Crystal & Symmetry & System & Theory & Remark & Formation energy [eV/atom] & expt. \\
\hline
Co3RuTa2 & #166 & - & RPA@r²SCAN & doubtful: it includes the strain energy of another functional's geometry & -0.14 & - \\
GeNbO4 & #65 & 1/1 superlattice & MACE-MPA-0 (machine-learned potential) & - & -2.16 & - \\
Pt3Rb2Se4 & #69 & - & MS2 & doubtful: it includes the strain energy of another functional's geometry & -0.65 & - \\
Pb3S2Sn3Te4 & #6 & - & GGA-PBEsol & - & -0.37 & - \\
Co2MnSn & #123 & - & HSE & doubtful & -0.13 & Co2MnSn (Fm-3m): formation enthalpy = -62.5 kJ/mol (give or take 0.029, at 298 K, by direct synthesis calorimetry) \\
Zr2Co & I4/mmm & - & revTPSS & doubtful: it includes the strain energy of another functional's geometry & -0.17 & Zr2Co (I4/mcm): formation enthalpy = -79.3 kJ/mol (by direct synthesis calorimetry) \\
TaNb2WGa2 & P4mm & 1 + 1 superlattice & r²SCAN+rVV10 & doubtful: it includes the strain energy of another functional's geometry & -0.15 & - \\
In2AlGaSe6 & R3m & 1 + 1 superlattice & r²SCAN & doubtful: it includes the strain energy of another functional's geometry & -0.75 & - \\
AlCu2Nb & #123 & - & GGA-PBEsol & - & -0.13 & - \\
In2NTi2 & #166 & - & DFT-LDA & doubtful: it includes the strain energy of another functional's geometry & -1.14 & - \\
CrHfN4Ti2 & #8 & - & GGA-PBEsol & - & -1.60 & - \\
SbInO3 & R3c & - & OFR2 & - & -1.46 & - \\
CsAuHgTe2 & Cmme & - & r²SCAN & - & -0.57 & - \\
Ge3Pt4SiTa4 & #6 & - & GGA-PBEsol & - & -0.54 & - \\
MnP-type GePd & - & - & HSE & doubtful: it includes the strain energy of another functional's geometry & -0.57 & - \\
Co4Ir & #12 & - & GGA-PBEsol & - & 0.06 & - \\
CNNbSc & #164 & 4/4 superlattice & PET-OMat-S (machine-learned potential) & - & -1.07 & - \\
Co4MgZr & #216 & - & r²SCAN & doubtful & -0.17 & - \\
NbTaCo3Ag & R3m & - & BEEF-vdW & doubtful: it includes the strain energy of another functional's geometry & 0.24 & - \\
AsCaHMn & #129 & - & GGA-PBEsol & - & -0.65 & - \\
MnNiZr8 & #12 & 1/1 superlattice & BEEF-vdW & - & -0.08 & - \\
AgTe2Y & #164 & - & PET-OMat-S (machine-learned potential) & - & -0.92 & - \\
As2CCs2 & #12 & - & PET-OMAD-S (machine-learned potential) & - & 0.04 & - \\
CoMoRu & #194 & - & LAK & - & 0.20 & - \\
1T-Te2V & - & - & RPA@PBEsol & doubtful: it includes the strain energy of another functional's geometry & -0.41 & - \\
RuTa2V & #123 & - & r²SCAN & - & -0.35 & - \\
FeNi2V & #123 & - & rMS-RPBEl & doubtful: it includes the strain energy of another functional's geometry & -0.19 & - \\
FeMgPdPt & #47 & 1/1 superlattice & PET-OMat-S (machine-learned potential) & - & -0.42 & - \\
AuB2 & P6/mmm & - & r²SCAN & - & 0.70 & - \\
Al2GaInP2Sb2 & #1 & - & r²SCAN & - & -0.38 & - \\
Hf2InSc4Tl & #123 & 3/3 superlattice & GGA-PBEsol & - & -0.22 & - \\
GaPd2Sr2 & #43 & - & GAM & doubtful: it includes the strain energy of another functional's geometry & -0.43 & - \\